compound; symmetry; system; measured; functional; result
Al2SbP; I-42d; under an applied pressure of 1 GPa; -; hybrid DFT (HSE06); "lattice constant a 9.942 Å; lattice constant c 8.219 Å; density 3.380 g/cm³; mean distance to the nearest neighbour 2.440 Å; shortest distance from Al to its first shell of neighbours 2.387 Å; longest distance from Al to its first shell of neighbours 2.614 Å"
Au2Ge; Fm-3m; at the lattice parameters of Au2Si; -; hybrid DFT (HSE06); "density of states within about 0.2 eV of the Fermi level 0.307 states/eV per atom; mean Fermi velocity 13.50 10⁵ m/s"
KIn6; Pm-3m; -; -; DFT (LDA); lowest optical phonon at the zone centre (negative if imaginary) -42.13 cm⁻¹
3R-TaSe2; -; under an applied pressure of 4 GPa; TaSe2 (P63/mmc) at ambient pressure: volume = 21.67 Å³/atom (diffraction); HSE06+D3(BJ); volume 19 Å³ per atom